Calculated properties

crystal & symmetry & system & method & remark & result & lab value \\
\hline
O8TiVW2 & Immm, No. 71 & +2.4% biaxial (001) strain at constant perpendicular cell length & PBE & not the ground state & theoretical electronic band gap 0.00 eV & - \\
GaAl7N8 & Pmm2 & +0.5% uniaxial strain along [001] & rev-vdW-DF2 & - & theoretical smallest direct gap 3.319 eV & - \\
CdHfIn2O6 & P-6m2, No. 187 & - & PBEsol & doubtful: it includes the strain energy of another functional's geometry & enthalpy of formation -1.89 eV atom⁻¹ & - \\
CdCl2 & - & nanosheet & PBEsol & - & average two-dimensional elastic modulus E2D 27.07 N/m & - \\
La2MgMoO6 & R-3, No. 148 & - & PBE+U & - & net magnetization 0.20 Bohr magnetons per atom & - \\
GeSi3C3Sn & P3m1 & - & PBEsol+D3 & - & density of states N(E) averaged over approximately EF ± 0.2 eV 0.156 states/eV per atom & - \\
Al2GaN6Sc3 & Amm2, No. 38 & - & PBEsol & - & atomic volume 11.7 Å³ per atom & - \\
hexagonal close-packed Y & - & biaxially strained by +1.2% in the (0001) plane & MEAM (force field) & - & atomic volume 33.7 Å³ per atom & unstrained Y (P63/mmc): volume = 33.01 Å³/atom (diffraction) \\
AgAlCu2 & Imm2, No. 44 & ε_[001] = -1.6%, uniaxial & PBEsol & - & atomic volume 13.4 Å³ per atom & - \\
Sr2ZrSnO6 & I4/m & +0.75% biaxial strain in the (001) plane & r2SCAN & - & out-of-plane strain ε⊥ for the (001) orientation -0.444 % & - \\
NbOBrI & - & sheet & rVV10 & - & E_vac − E_CBM 4.70 eV & - \\
GeO6Si2 & C222, No. 21 & ε_[001] = +1%, uniaxial & r2SCAN & - & lattice constant a 5.101 angstrom; b lattice parameter 8.980 angstrom; lattice parameter c 5.714 angstrom; crystal density 2.852 g/cm³; avg. NN distance rNN 1.623 angstrom; minimum first-shell coordination distance d_min of Ge 1.728 angstrom & - \\
Cd2HgS2Se & P3m1, No. 156 & - & Stillinger-Weber (force field) & - & atomic volume 25.9 Å³ per atom & - \\
millerite (NiS) & R3m & - & r2SCAN & - & density of states N(E) averaged over approximately EF ± 0.2 eV 0.461 states/eV per atom; ΔE relative to P-3m1 -101.8 meV atom⁻¹ & - \\
akimotoite (MgO3Si) & R-3, No. 148 & - & r2SCAN & - & lattice constant a 4.730 angstrom; lattice parameter c 13.54 angstrom; crystal density 3.813 g/cm³; avg. NN distance rNN 1.810 angstrom; minimum first-shell coordination distance d_min of Mg 1.991 angstrom; longest Mg bond length in the first coordination shell 2.162 angstrom & a = 4.722, c = 13.56 Å (ilmenite, hexagonal setting, powder X-ray diffraction), density = 3.8 g/cm³ (akimotoite) \\
AgGaS2 & Pmn21, No. 31 & - & WC & - & density of states N(E) averaged over approximately EF ± 0.2 eV 0.027 states/eV per atom & - \\
ordered GeS0.5Te0.5 & Pm, No. 6 & - & LDA & - & atomic volume 23.5 Å³ per atom & - \\
CaO6PbSn2 & I-42m, No. 121 & - & PBE+D3 & - & average electron effective mass 0.38 m_e & - \\
chalcopyrite MgSiN2 & I-42d & - & SevenNet-l3i5 (machine-learned potential) & - & bulk elastic modulus 176 GPa & MgSiN2 (Pna21): bulk modulus = 184 GPa (powder) \\
GePtRuSi & P21, No. 4 & biaxially strained by +3% in the (010) plane & PBE & - & out-of-plane strain ε⊥ for the (010) orientation -3.244 % & - \\
face-centered cubic Ni & - & - & r2SCAN & - & atomic volume 10.5 Å³ per atom & volume = 10.94 Å³/atom (293 K, diffraction) \\
Ru3Ni & P-6m2 & +3% biaxial strain in the (0001) plane & r2SCAN & - & theoretical electronic band gap 0.00 eV & - \\
Zn2SSe & P63mc & - & Stillinger-Weber (force field) & - & energy difference ΔE with respect to the P3m1 arrangement having 38% dissimilar-atom pairs 1.104 meV atom⁻¹ & - \\
Se & P3121, No. 152 & - & PBE+D3 & - & theoretical electronic band gap 0.54 eV & band gap = 1.77 eV (hexagonal) \\
h-BN & P63/mmc, No. 194 & - & r2SCANh & - & theoretical smallest direct gap 4.900 eV & BN (hexagonal (layered), P63/mmc): smallest direct gap = 6.42 eV (film, 300 K, photocurrent excitation spectroscopy) \\
GaInO3 & R-3, No. 148 & ε_[1-100] = -1.6%, uniaxial & PBEsol & doubtful & hole conductivity effective mass (directional harmonic mean) 1.516 m_e & - \\
FeIrP & Amm2 & -3% biaxial strain in the (001) plane & PBE & - & atomic volume 12.6 Å³ per atom & - \\
NbWSe4 & P-6m2 & - & vdW-DF-cx & - & density of states N(E) averaged over approximately EF ± 0.2 eV 0.466 states/eV per atom & - \\
As2Mg4Se & P4/mmm, No. 123 & - & MACE-MPA-0 (machine-learned potential) & - & atomic volume 23.2 Å³ per atom & - \\
BiMnNi2O6 & R3, No. 146 & - & PBE+U & - & lattice constant a 5.260 angstrom; lattice parameter c 14.17 angstrom & - \\
Ge5C3 & P-43m & - & PBE & - & crystal density 5.602 g/cm³; avg. NN distance rNN 2.104 angstrom; lattice constant a 4.909 angstrom; ⟨dNN⟩ (Ge site, 4-fold coordination) 2.162 angstrom & - \\
Cu2NiPtSi4 & Pm, No. 6 & using the PtPd2NiSi4 cell parameters & PBE & - & density of states N(E) averaged over approximately EF ± 0.2 eV 0.342 states/eV per atom & - \\